Computed values

## NbZrO4 [P-4m2]
PBE results
remark: doubtful: it includes the strain energy of another functional's geometry
ΔH_f: -2.8 eV/atom

## CuCd4As3 [P-6m2], at 1 GPa
r2SCAN results
electronic density of states near the Fermi level (within about 0.2 eV): 0.270 states/eV per atom

## Ti2N2O [I4/mmm, No. 139]
r2SCAN results
bulk elastic modulus: 182 GPa

## HfZrO4 [Pc], at 8 GPa
PBEsol results
remark: doubtful
electron band mass: 1.56 m₀

## Nb2TaRe [P2/m, No. 10]
BLYP results
remark: doubtful: it includes the strain energy of another functional's geometry
ΔH_f: -0.1 eV/atom

## Ge5SnO6, free-standing 2D crystal
PBE results
nearest-neighbor distance averaged over all atoms: 2.010 Å
height difference Δz between the highest and lowest atoms: 2.265 Å
length of lattice vector a: 4.182 Å
unit-cell edge length b: 9.515 Å
average Ge-site bond length (4 nearest neighbors): 2.115 Å

## TlTiV2F10 [Fdd2]
PBE+U results
largest single-site spin moment (m_max): 2.100 μB

## Bi3As5 [R3m, No. 160]
PBEsol results
remark: doubtful: differences from other cells or methods may come from unequal k-meshes, smearings or other settings
elastic modulus C44: 27.82 GPa
Poisson's ratio from the Hill-averaged bulk and shear moduli: 0.287
polycrystalline longitudinal sound velocity: 3.211 km/s
shear sound speed (polycrystalline): 1.754 km/s
elastic-constant Debye temperature T_D: 196.1 K

## VTiGe2 [Cmmm, No. 65]
PBE results
electronic density of states near the Fermi level (within about 0.2 eV): 0.714 states/eV per atom
mean magnitude of the group velocity on the Fermi surface: 3.049 10⁵ m/s

## HfNF [F-43m, No. 216], uniaxial strain ε = -3.6% along [111]
HSE06 results
theoretical band gap E_g: 5.4 eV

## Al5BN3P3 [Cm], at 12 GPa
r2SCAN results
electronic density of states near the Fermi level (within about 0.4 eV): 0.133 states/eV per atom

## AgP2BiSe6, sheet
PBE results
remark: doubtful
hole conductivity effective mass (directional harmonic mean): 1.097 m₀

## AsPN2F4 [Cm, No. 8]
PET-MAD-S 1.6+D3(BJ) (machine-learned potential) results
volume per atom: 14 Å3/atom

## SnGe3S2Se2 [Pm], +1.2% uniaxial strain along [010]
PBEsol results
electron band mass: 0.21 m₀

## ordered TaReS3.5Se0.5 [P3m1, No. 156]
LDA results
net magnetic moment μ: 0.0 μ_B/atom

## PdPt3Si4 [Amm2, No. 38], [010] axis strained by +2%, remaining dimensions unchanged
PBEsol results
strain energy per atom: 4.146 meV per atom
uniaxial stress (tension positive): 4.502 GPa

## Sn4Si [R-3m]
PET-OMat-S (machine-learned potential) results
Voigt–Reuss–Hill shear modulus: 22.96 GPa
Hill-averaged Young's modulus: 57.52 GPa
elastic modulus C11: 72.45 GPa
elastic modulus C12: 22.99 GPa
elastic modulus C13: 19.52 GPa
elastic modulus C33: 79.67 GPa

## InGa2P3 [P3m1]
MACE-MPA-0+D3(BJ) (machine-learned potential) results
volume per atom: 22 Å3/atom

## AlB3N2P2 [Pmm2]
LDA results
electron band mass: 0.49 m₀

## WSe2, sheet
PET-MAD-S 1.6 (machine-learned potential) results
remark: without LO-TO splitting
top zone-centre optical mode: 287 cm⁻¹

## GaAlO3 [R3c], -2% uniaxial strain along [0001]
PBEsol results
strain energy per atom: 3.998 meV per atom
uniaxial stress (tension positive): -6.662 GPa

## NiSe [Fm-3m, No. 225], under biaxial strain of +1.5% in the (001) plane
PBE results
volume per atom: 16 Å3/atom
experimental value: unstrained NiSe (P63/mmc): volume 15.55 Å³/atom (diffraction)

## ordered Ge0.25Si0.75O2 [P3, No. 143], uniaxial strain ε = -1.6% along [0001]
MACE-MPA-0 (machine-learned potential) results
volume per atom: 17 Å3/atom

## gray Se
r2SCAN results
hole conductivity effective mass (directional harmonic mean): 0.487 m₀
experimental value: hole mass 1.4 m_e (trigonal, density-of-states)